We ran PBE on As<sub>2</sub>In<sub>6</sub>P<sub>3</sub>Sb in P31m, No. 157 ((0001)-plane biaxial strain: -2%) (remark: without LO-TO splitting) and found that its highest phonon wavenumber at q = 0 (without LO–TO splitting) is 310 cm⁻¹.

We ran revPBE on ordered Hf<sub>0.5</sub>Zr<sub>0.5</sub>N in P4/mmm, No. 123 (remark: without LO-TO splitting) and found that its highest phonon wavenumber at q = 0 (without LO–TO splitting) is 489 cm⁻¹.

When PbGeZrTiO6 in Pmm2 is calculated with PBEsol (remark: without LO-TO splitting), the highest phonon wavenumber at q = 0 (without LO–TO splitting) is 782 cm⁻¹.

We ran PBEsol on AlAsInP in Pmm2, No. 25 (remark: without LO-TO splitting) and found that its highest phonon wavenumber at q = 0 (without LO–TO splitting) is 399 cm⁻¹.

When Co<sub>2</sub>NiSi<sub>6</sub> in P-3m1, No. 164 is calculated with GFN1-xTB (tight binding) (remark: without LO-TO splitting), the highest phonon wavenumber at q = 0 (without LO–TO splitting) is 365 cm⁻¹.

Experiment gives AsLi3O4 (Pnma) a highest zone-centre phonon of 888 cm⁻¹ (powder, infrared absorption). We ran PBEsol on AsLi<sub>3</sub>O<sub>4</sub> in I4/mmm, No. 139 (remark: without LO-TO splitting) and found that its highest phonon wavenumber at q = 0 (without LO–TO splitting) is 748 cm⁻¹.

We ran MACE-MPA-0 (machine-learned potential) on C11b Al<sub>2</sub>Fe (remark: without LO-TO splitting) and found that its highest phonon wavenumber at q = 0 (without LO–TO splitting) is 421 cm⁻¹.

When FGe<sub>2</sub>N in Pmn2<sub>1</sub>, No. 31 is calculated with LDA (remark: doubtful; without LO-TO splitting), the highest phonon wavenumber at q = 0 (without LO–TO splitting) is 604 cm⁻¹.

When 1T-Se<sub>2</sub>Ti (under biaxial strain of -3.6% in the (0001) plane, other dimensions fixed) is calculated with LDA (remark: without LO-TO splitting), the highest phonon wavenumber at q = 0 (without LO–TO splitting) is 340 cm⁻¹.

We ran PET-MAD-S 1.6 (machine-learned potential) on AlAs<sub>2</sub>Ga<sub>3</sub>Sb<sub>2</sub> in Cm, No. 8 (remark: without LO-TO splitting) and found that its highest phonon wavenumber at q = 0 (without LO–TO splitting) is 355 cm⁻¹.

We ran MACE-MPA-0+D3(BJ) (machine-learned potential) on BaHf<sub>2</sub>O<sub>6</sub>Sr in Fm-3m, No. 225 (remark: without LO-TO splitting) and found that its highest phonon wavenumber at q = 0 (without LO–TO splitting) is 815 cm⁻¹.

We ran PET-OMat-S (machine-learned potential) on Bi3ZnN in Pm-3m (remark: without LO-TO splitting) and found that its highest phonon wavenumber at q = 0 (without LO–TO splitting) is 71 cm⁻¹.

We ran optB88-vdW on RuB2 in Pmmn (remark: without LO-TO splitting) and found that its highest phonon wavenumber at q = 0 (without LO–TO splitting) is 797 cm⁻¹.

When Ga<sub>2</sub>InO<sub>6</sub>Y in R3, No. 146 is calculated with MACE-MPA-0 (machine-learned potential) (remark: without LO-TO splitting), the highest phonon wavenumber at q = 0 (without LO–TO splitting) is 613 cm⁻¹.

When Re<sub>3</sub>S<sub>4</sub>Te<sub>4</sub>W in R3m, No. 160 is calculated with PET-MAD-S 1.6 (machine-learned potential) (remark: without LO-TO splitting), the highest phonon wavenumber at q = 0 (without LO–TO splitting) is 398 cm⁻¹.

We ran PBE on ordered Mg<sub>0.5</sub>Zn<sub>0.5</sub>O in Cmmm, No. 65 ((001)-plane biaxial strain: +1.6%) (remark: without LO-TO splitting) and found that its highest phonon wavenumber at q = 0 (without LO–TO splitting) is 568 cm⁻¹.

We ran r²SCAN on HfB2 in P6/mmm (on the lattice of TaB2) (remark: without LO-TO splitting) and found that its highest phonon wavenumber at q = 0 (without LO–TO splitting) is 862 cm⁻¹.

When N<sub>2</sub>OSi<sub>2</sub> in Cmc2<sub>1</sub>, No. 36 (+1% strain along [001], no Poisson relaxation) is calculated with PBE (remark: without LO-TO splitting), the highest phonon wavenumber at q = 0 (without LO–TO splitting) is 1040 cm⁻¹.

When ordered PbSe<sub>0.5</sub>Te<sub>0.5</sub> in R-3m, No. 166 ((0001)-plane biaxial strain: -1%) is calculated with r²SCAN (remark: without LO-TO splitting), the highest phonon wavenumber at q = 0 (without LO–TO splitting) is 126 cm⁻¹.

When Ge<sub>3</sub>PtSe<sub>2</sub>Te<sub>2</sub> in C2/m, No. 12 is calculated with MACE-MPA-0 (machine-learned potential) (remark: without LO-TO splitting), the highest phonon wavenumber at q = 0 (without LO–TO splitting) is 157 cm⁻¹.

Measurements on unstrained Sr2TiO4 (I4/mmm) find a highest zone-centre phonon of 578 cm⁻¹ (powder, Raman). We ran PBEsol on Ruddlesden-Popper Sr2TiO4 in I4/mmm (+0.75% biaxial strain in the (100) plane) (remark: without LO-TO splitting) and found that its highest phonon wavenumber at q = 0 (without LO–TO splitting) is 552 cm⁻¹.

When ordered W<sub>0.5</sub>Mo<sub>0.5</sub>N in Pmm2, No. 25 (under biaxial strain of +3% in the (001) plane, other dimensions fixed) is calculated with PBE (remark: without LO-TO splitting), the highest phonon wavenumber at q = 0 (without LO–TO splitting) is 537 cm⁻¹.

When F2Mg (rutile, P42/mnm) is measured, the highest zone-centre phonon is 511.2 cm⁻¹ (single crystal, 300 K, Raman spectroscopy). We ran PBE on F<sub>2</sub>Mg in Pnma, No. 62 (remark: without LO-TO splitting) and found that its highest phonon wavenumber at q = 0 (without LO–TO splitting) is 500 cm⁻¹.

Experimentally, unstrained HfO2 (monoclinic, P21/c) has a highest zone-centre phonon of 774 cm⁻¹ (highest Raman-active mode, Raman spectroscopy). When HfO<sub>2</sub> in I4<sub>1</sub>/amd, No. 141 (fixed TiO<sub>2</sub> cell) is calculated with SevenNet-0 (machine-learned potential) (remark: without LO-TO splitting), the highest phonon wavenumber at q = 0 (without LO–TO splitting) is 851 cm⁻¹.